## monoclinic KCaLa(O$_2$)F$_4$ [Cm, No. 8]
HSE06 results
remark: with a line 78% as strong at 956 cm⁻¹
position of the strongest Raman peak above 50 cm⁻¹ (HSE06): 370 1/cm

## monoclinic Na$_3$NbO$_4$ [P2/c, No. 13]
HSE06 results
position of the strongest Raman peak above 50 cm⁻¹ (HSE06): 766 1/cm
absolute Raman efficiency of the dominant line above 50 cm⁻¹ at the HSE06 level: 125.0 10⁻⁹ per cm and steradian
HSE06 Raman efficiency summed over all non-longitudinal modes above 50 cm⁻¹: 454.8 10⁻⁹ per cm and steradian
area of the most intense Raman band as a percentage of the total spectral area (HSE06): 27 %
maximum phonon frequency ω$_{max}$ at Γ (HSE06, no NAC): 766 1/cm

## In2TeO6 [P42/mnm]
HSE06 results
position of the strongest Raman peak above 50 cm⁻¹ (HSE06): 774 1/cm
absolute Raman efficiency of the dominant line above 50 cm⁻¹ at the HSE06 level: 179.8 10⁻⁹ per cm and steradian
HSE06 Raman efficiency summed over all non-longitudinal modes above 50 cm⁻¹: 276.3 10⁻⁹ per cm and steradian
area of the most intense Raman band as a percentage of the total spectral area (HSE06): 65 %
maximum phonon frequency ω$_{max}$ at Γ (HSE06, no NAC): 784 1/cm

## rhombohedral CuCrO$_2$ [R$\bar{3}$m, No. 166]
HSE06 results
position of the strongest Raman peak above 50 cm⁻¹ (HSE06): 459 1/cm
absolute Raman efficiency of the dominant line above 50 cm⁻¹ at the HSE06 level: 39.8 10⁻⁹ per cm and steradian
HSE06 Raman efficiency summed over all non-longitudinal modes above 50 cm⁻¹: 64.2 10⁻⁹ per cm and steradian
area of the most intense Raman band as a percentage of the total spectral area (HSE06): 62 %
maximum phonon frequency ω$_{max}$ at Γ (HSE06, no NAC): 714 1/cm
experiment: highest zone-centre phonon = 702.7 cm⁻¹ (3-layer polytype, powder, Raman)

## tetragonal CaLaH$_3$F$_2$ [P$\bar{4}$m2, No. 115]
HSE06 results
remark: with a line 76% as strong at 1047 cm⁻¹
position of the strongest Raman peak above 50 cm⁻¹ (HSE06): 84 1/cm